Task: estimate the PBE result for CoFe in P-6m2 ([0001]–[11-20] shear strain: +4.5%) (remark: not the ground state).
Answer: net spin moment 2.05 μ_B/atom
Experimentally, unstrained CoFe (CuZn type, Pm-3m) has a saturation moment per atom of 2.35 μB (0 K, ordered state).

Q: What does r2SCAN give for PbGe3 in C2/m?
A: The theoretical bandgap is 0.00 eV.

Q: What does WC give for BaFCl in F-43m (lattice fixed to that of SrFCl)?
A: The theoretical Eg^dir is 6.642 eV.

Task: estimate the PBE result for molybdenum (initial space group Fmmm, No. 69).
Answer: theoretical bandgap 0.00 eV
Measurements on it find a band gap of 0 eV (a metal, no gap).